Crystal; Symmetry; Method; Remark; Formation energy [eV/atom]; experiment
Zr4PtAg; P4/mmm, no. 123; PET-MAD-S 1.6 (machine-learned potential); -; -0.43; -
kyanite (Al2SiO5); P-1; vdW-DF-cx; doubtful: it includes the strain energy of another functional's geometry; -3.14; formation enthalpy -2594 kJ/mol (298 K, NIST-JANAF thermochemical tables)
scheelite-type LuVO4; I41/a; DFT (PBEsol); -; -2.97; -
In3GaAsPSb2; Amm2, no. 38; HSE06 hybrid DFT; -; -0.23; -
K2CdSnS4; C2, no. 5; MACE-MPA-0 (machine-learned potential); -; -0.86; -
BiAs3Se6; P21/m; DFT (PBEsol); -; -0.17; -
Y4N3; I4/mmm, no. 139; DFT (PBEsol); -; -1.55; -
CaPdZnGa; R3m; HSE06 hybrid DFT; doubtful: it includes the strain energy of another functional's geometry; -0.60; -
Mg2CdSe2Te; Cmc21, no. 36; PBEsol+D3; doubtful: it includes the strain energy of another functional's geometry; -0.88; -
Ga4Se3STe2; Cm, no. 8; HSE06 hybrid DFT; -; -0.64; -
Mg2BiSbN4; Pmn21; MACE-MPA-0+D3(BJ) (machine-learned potential); doubtful: it relaxed to a cell whose proportions differ from the given one's by over 8%; -0.26; -
Zr4GaB; P4/mcc; OFR2; doubtful: it includes the strain energy of another functional's geometry; -0.42; -
Sc5In3C4S4; Cm, no. 8; r2SCAN meta-GGA; -; -0.88; -
Ag2Au2AsP3O8; Pm, no. 6; r2SCAN+D3(BJ); -; -1.09; -
Ni5SnSe2; I4/mmm; DFT-LDA; -; -0.31; -
Sc4HfCu5; P4/mmm, no. 123; PET-OMAD-S (machine-learned potential); -; -0.24; -